1. YLaSiGeO7 (P1), +1.2% biaxial strain in the (010) plane: MACE-MPA-0 (machine-learned potential) volume per atom 15 Å^3/atom
2. η-AuSn4 (Ccce): MACE-MPA-0 (machine-learned potential) volume per atom 26 Å^3/atom; vs observed: AuSn4 (Aea2): volume 24.84 Å³/atom (diffraction)
3. ordered SnSe₀.₂₅Te₀.₇₅ (P4/mmm), (001) in-plane biaxial strain of -3%: PBE volume per atom 30 Å^3/atom
4. Ni1 Pd1 V1 (Imm2): PBE volume per atom 13 Å^3/atom